First-principles data

## Zr3AgAu5Al3 (Imm2)
PET-OMat-S (machine-learned potential) results
remark: without LO-TO splitting
highest-frequency Γ mode without LO–TO splitting: 235 cm⁻¹

## Zr2TiS3Se3 (P3m1), lattice fixed to that of HfZr2S3Se3
r²SCAN+D3(BJ) results
remark: without LO-TO splitting
highest-frequency Γ mode without LO–TO splitting: 329 cm⁻¹

## 3R-copper indium oxide, uniaxial [11-20] strain of +1.5%
PBEsol results
remark: without LO-TO splitting
highest-frequency Γ mode without LO–TO splitting: 654 cm⁻¹
observed: unstrained CuInO2 (3-layer polytype, R-3m): highest zone-centre phonon = 678 cm⁻¹ (powder, Raman)

## FrRb2TaO4 (I-42m)
r²SCAN+D3(BJ)-ATM results
remark: without LO-TO splitting
highest-frequency Γ mode without LO–TO splitting: 834 cm⁻¹